Ni4AgCoSn2 (R3m) by PET-OMat-S (machine-learned potential) → lowest zone-center optical phonon frequency (negative if imaginary) 46.41 1/cm
yttrium oxyselenide (P-3m1) by GW (G0W0 from PBE) → theoretical band-gap energy 3.60 eV
SnSi5C6 (P31m) by r²SCAN → electron band mass 0.38 m0
zinc monosulfide (P6_3mc), (0001) in-plane biaxial strain of +2%, no out-of-plane cell relaxation by GGA-PBEsol → hole effective mass (harmonic mean over directions) 0.357 m0, elastic strain energy 8.069 meV per atom, mean biaxial stress (tension positive) 3.482 GPa [observed: unstrained ZnS (phase not stated): hole mass 0.58 m_e]
YLuSc8Ga2N12 (C2/m) by PET-OMat-S (machine-learned potential) → V/N 11.8 A^3/atom
InAlN2 (P3m1) by GGA-PBEsol → hole effective mass (harmonic mean over directions) 0.401 m0, modulus of rigidity (Hill average) 75.95 GPa, polycrystalline Young's modulus (Hill) 197.1 GPa, stiffness matrix element C11 263.8 GPa, stiffness matrix element C12 109.5 GPa
Ti5VC6 (C2/m) by LDA (remark: doubtful: it includes the strain energy of another functional's geometry) → enthalpy of formation -0.87 eV atom⁻¹
MgY2S4 (P-6m2), cell parameters taken from MgY2Se4 by GW (G0W0 from PBEsol) → theoretical direct gap Eg,dir 3.423 eV
MoWS4, atomically thin sheet by GGA-PBE → lowest zone-center optical phonon frequency (negative if imaginary) 143.4 1/cm
K2CuFeF6 (P4/mmm) by GGA-PBE → density of states within about 0.2 eV of the Fermi energy 0.302 states/eV per atom, spin polarization near EF -64.15 %, max. atomic spin moment ms 3.678 μ_B
CsHgBr3 (Pm-3m), -3% uniaxial strain along [111], other dimensions held by PET-MAD-S 1.6 (machine-learned potential) → elastic strain energy 4.242 meV per atom, tension-positive uniaxial stress -1.342 GPa
FeNiO2 (P3m1) by SevenNet-0 (machine-learned potential) (remark: without LO-TO splitting) → maximum zone-center phonon frequency (no LO-TO splitting) 503 1/cm
rock-salt ZrN (Fm-3m) by GGA-PBE → V/N 12.2 A^3/atom [observed: volume 11.99 Å³/atom (diffraction)]
cristobalite-type boron arsenate (I-4) by GW (G0W0 from PBEsol) → theoretical direct gap Eg,dir 7.790 eV
SnSi5 (P21/m), +1% biaxial strain in the (001) plane by r²SCAN+rVV10 → hole effective mass (harmonic mean over directions) 0.234 m0, elastic strain energy 2.700 meV per atom, mean biaxial stress (tension positive) 1.897 GPa
Ga2AlSb3 (P3m1) by PET-OMAD-S+D3(BJ) (machine-learned potential) → bulk modulus B0 54 GPa
plumbous fluoride (Fm-3m), (111) in-plane biaxial strain of +3% by BLYP → theoretical band-gap energy 4.43 eV [observed: unstrained PbF2 (CaF2 type, Fm-3m): band gap 5.0 eV (approximate)]
G-phase Zr6Co7Al16, under uniaxial strain of +1% in the [001] direction by PET-MAD-S 1.6 (machine-learned potential) → V/N 14.9 A^3/atom
HfTiSi2 (Pmc2_1), (001) in-plane biaxial strain of +1.5% by vdW-DF → density of states within about 0.4 eV of the Fermi energy 0.350 states/eV per atom
Na3LiI4 (P-43m) by PW91 → V/N 42.5 A^3/atom
HfZrGe2O8 (P422), (001) in-plane biaxial strain of +2.4%, no out-of-plane cell relaxation by GGA-PBEsol → mean biaxial stress (tension positive) 11.72 GPa
HfZr3Mo2N6 (P-3m1), (11-20) in-plane biaxial strain of -1% by GGA-PBEsol → a 2.993 Å, unit-cell parameter c 17.07 Å, volumetric mass density 9.051 g/cm^3, mean distance to the closest neighbouring atom 2.218 Å, smallest first-neighbour distance of zirconium 2.280 Å, first-shell Zr bond distance (max.) 2.301 Å
titanium nickelide (P-6m2) by GGA-PBE → density of states within about 0.2 eV of the Fermi energy 1.357 states/eV per atom, mean Fermi velocity ⟨vF⟩ 2.186 10⁵ m/s
Ba3BPO7 (P6_3mc), under uniaxial strain of -1.5% in the [0001] direction by r²SCAN → elastic strain energy 1.517 meV per atom, tension-positive uniaxial stress -1.816 GPa